DFT results

At the GGA-PBEsol level, Mn3Fe6Co4Ni2 (P-1, #2) (remark: doubtful) shows a mean density of states in a window of roughly ±0.4 eV centred on EF of 1.348 states/eV per atom, a spin polarization near the Fermi level of -18.01 %, a highest spin moment of any atom of 1.519 μ_B and a ΔE_mix vs. R-3m MnFe2Co2 and R-3m MnFe2Ni2 of -1.141 meV/atom.
According to GGA-PBEsol, Mg3Zn3B2N6 (I4mm) has a reflectivity at 589 nm of 19.45 %, a refractive index at 589 nm of 2.570, a k at 589 nm of 0.134, a refractive index at 193 nm of 2.384 and a k at 193 nm of 1.274.
According to r²SCAN+SOC, Pt2Si (I4/mmm, #139) has a mean density of states in a window of roughly ±0.4 eV centred on EF of 0.267 states/eV per atom.
At the r²SCAN level, the (110) surface plane of Tl2Pb2Se3 (C2/m, #12) (4.1 Å thick) shows a calculated Eg^dir of 1.674 eV.
According to LDA, the (100) surface plane of UIrSi3 (I4mm, #107) (8.2 Å thick) has a calculated energy gap of 0.00 eV. Measurements on bulk UIrSi3 (I4mm) find a band gap of 0 eV (a metal, no gap).
At the LDA level, the (100) surface plane of Ag2Zn8Ga (C2/m, #12) (13.4 Å thick) (remark: doubtful: it includes the strain energy of another functional's geometry) shows a surface formation energy of 1.33 J m⁻².
According to HISS, the (100) surface of FeIr2Ni8 (C2/m) (12.3 Å film) has a calculated energy gap of 0.00 eV.
According to HSE, a neutral vacancy on the platinum sublattice (VPt) in PtCu6 (R-3, #148) (28-atom cell, Cu-rich growth conditions) (remark: doubtful: it includes the strain energy of another functional's geometry) has an energy of formation of 1.05 eV.
According to r²SCAN, the (0001) surface plane of Au2ZnGa2 (P-3m1, #164) (10.5 Å thick) (remark: doubtful: the k-mesh, or the interpolation on it, may be too coarse) has a WF of 4.64 eV.
According to GGA-PBEsol, a neutral vacancy on the beryllium sublattice (VBe) in BeNi2Si (P4/mmm, #123) (32-atom cell, chemical potentials of the pure elements) has an energy of formation of 1.51 eV.
According to GGA-PBEsol, a thallium substitutional on aluminum (TlAl) in FePd6Al (P4/mmm, #123) (sublattice concentration 1/4) has a mean density of states in a window of roughly ±0.4 eV centred on EF of 0.812 states/eV per atom, a spin polarization near the Fermi level of -12.91 %, a net μ_spin per cell of 16.63 μ_B and a highest spin moment of any atom of 3.292 μ_B.
At the BEEF-vdW level, a lead substitutional on germanium (PbGe) (next to 2 Ge, 4 Mo and 5 Ti) in Ti4Mo2Ge5 (C2/c, #15) (sublattice concentration 1/20) shows a mean density of states in a window of roughly ±0.4 eV centred on EF of 0.658 states/eV per atom.